formula  space group  system  functional  result  lab value
LaPdCuLi  R3m, #160  -  r2SCAN  lattice constant a 4.342 Å; lattice constant c 14.79 Å; density 6.516 g/cm³; mean distance to the nearest neighbour 2.672 Å; shortest distance from Li to its first shell of neighbours 2.567 Å; longest distance from Li to its first shell of neighbours 2.569 Å  -
palmierite-type Ba3Nb2O8  -  -  HSE06  lattice constant a 6.093 Å; lattice constant c 21.18 Å; density 5.308 g/cm³; mean distance to the nearest neighbour 2.019 Å  a = 6.048, c = 21.289 Å (diffraction)
CV2  P-3m1, #164  -2.4% uniaxial deformation along [0001]  r2SCAN  lattice constant a 2.890 Å; lattice constant c 4.394 Å; density 5.952 g/cm³; mean distance to the nearest neighbour 2.012 Å; shortest distance from C to its first shell of neighbours 2.012 Å; longest distance from C to its first shell of neighbours 2.012 Å  unstrained CV2 (Mo2C type, P-3m1): a = 2.9, c = 4.587 Å, density = 5.75 g/cm³ (x-ray)
CuAl2O4  Fd-3m, #227  -  PBEsol  lattice constant a 8.084 Å; density 4.564 g/cm³; mean distance to the nearest neighbour 1.918 Å; shortest distance from O to its first shell of neighbours 1.913 Å; longest distance from O to its first shell of neighbours 1.949 Å  a = 8.086 Å (cubic spinel, 298 K), density = 4.6 g/cm³ (spinel, X-ray density)